First-principles data

When substitutional vanadium on the Ta site in trigonal TaW2MoN4 in P-3m1, No. 164 (1 in 4) is calculated with r2SCAN+rVV10, the near-Fermi-level density of states (DOS, window half-width ≈ 0.4 eV) is 0.426 states/eV per atom.
When a two-dimensional structure of monoclinic NbWSe4 in Cm, No. 8 (2 layers) is calculated with DFT-LDA, the work function Φ is 5.70 eV.
When GaAlO3 (alloy, R-3c) is measured, the band gap is 6.45 eV (film, XPS energy-loss onset). When N_O (next to 3 Ga) in monoclinic GaAlO3 in Cm, No. 8 (16.7% N) is calculated with HSE06@PBE (remark: doubtful), the computed largest E_g near the Fermi energy is 1.774 eV.
We ran DFT (PBEsol) on a sheet of NdLaTe6 and found that its a-axis length is 4.348 angstrom and its height difference Δz between the highest and lowest atoms is 9.222 angstrom.
We ran rSCAN on the (10-10) surface of wurtzite InN in P63mc (15.5 Å film) and found that its valence band maximum below the vacuum level is 5.40 eV.
When Hf substituting for In (site 1 of 2) in InAlSb2 in Cm (12.5% Hf) is calculated with HSE06 hybrid DFT (remark: doubtful: the k-mesh, or the interpolation on it, may be too coarse), the cell spin magnetic moment is 1 μ_B and the largest single-site spin moment (m_max) is 0.524 μ_B.
When L10 MnGa in P4/mmm is calculated with DFT (PBE), the heat of formation is -0.13 eV per atom.
When the (11-20) surface of CdPbSeTe in P3m1 (4.6 Å film) is calculated with DFT (PBEsol), the γ_surf is 0.18 J/m2.
We ran DFT (PBEsol) on neutral Cl_i in rock-salt RbCl (32-atom cell) and found that its displacement d_max of the most displaced host atom is 0.291 angstrom.
We ran PBE+D3(BJ) on hexagonal TaNbTe4 in P-6m2, No. 187 and found that its a-axis length is 3.608 angstrom and its lattice parameter c is 13.53 angstrom.
We ran HSE06@PBE on a sheet of Bi2Sb2Se3S3 and found that its computed energy gap is 1.06 eV.
We ran r2SCAN meta-GGA on Sb substituting for Cr in Sr2CrHfO6 in Fm-3m (1 in 4) and found that its near-Fermi-level density of states (DOS, window half-width ≈ 0.4 eV) is 0.233 states/eV per atom, its spin polarisation near the Fermi level is 99.95 %, its cell spin magnetic moment is 6.999 μ_B and its largest single-site spin moment (m_max) is 2.310 μ_B.
When Br_Se in a sheet of In2SeS (1 in 9) is calculated with r2SCAN meta-GGA (remark: doubtful), the work function Φ is 4.18 eV.
When a neutral Ga vacancy (site 1 of 3) in Ga3Al3N5P in P3m1 (36-atom cell, from the pure elements) is calculated with PET-OMAD-S (machine-learned potential), the ΔE_f is 4.66 eV.
We ran r2SCAN meta-GGA on Te_I in zinc-blende CuI (1 in 16) and found that its substitutional energy is 0.61 eV.
We ran DFT (PBE) on the (11-20) surface of ScTiCN in R3m (4.7 Å film) and found that its γ_surf is 2.97 J/m2.
We ran HSE06@PBE on a (100) film of LiBeAs (about 9 Å thick (on the ordered crystal's own axes)) and found that its computed smallest valence-to-conduction band gap at the same k-point is 2.030 eV.
Measurements on SiC (6H, P63mc) find a band gap of 3.0 eV (UV-Vis-NIR transmission). We ran DFT-LDA on rhombohedral SiC in R-3m, No. 166 and found that its computed energy gap is 0.32 eV.
When a slab model of the (311) surface of Rh (about 11 Å thick) is calculated with DFT (PBEsol), the near-Fermi-level density of states (DOS, window half-width ≈ 0.2 eV) is 1.497 states/eV per atom.
We ran r2SCAN meta-GGA on the tetragonal YAgTe2 (100) surface in P-421m, No. 113 (6.9 Å film) and found that its computed smallest valence-to-conduction band gap at the same k-point is 1.657 eV.
We ran PET-OMat-S+D3(BJ) (machine-learned potential) on the rhombohedral InAlPAs (11-20) surface in R3m, No. 160 (8.1 Å film) and found that its γ_surf is 0.75 J/m2.
When the orthorhombic Hg2Zn3S4Se (010) surface in Imm2, No. 44 (4.0 Å film) is calculated with PET-OMAD-S (machine-learned potential), the γ_surf is 0.29 J/m2.
We ran DFT (PBE) on AuCu3-type YIn3 in Pm-3m, No. 221 and found that its heat of formation is -0.43 eV per atom.
We ran PBEsol+D3 on Ga substituting for Si (site 4 of 4) in SiO2 in P1 (1 in 8) (remark: doubtful) and found that its cell spin magnetic moment is 0.049 μ_B and its largest single-site spin moment (m_max) is 0.135 μ_B.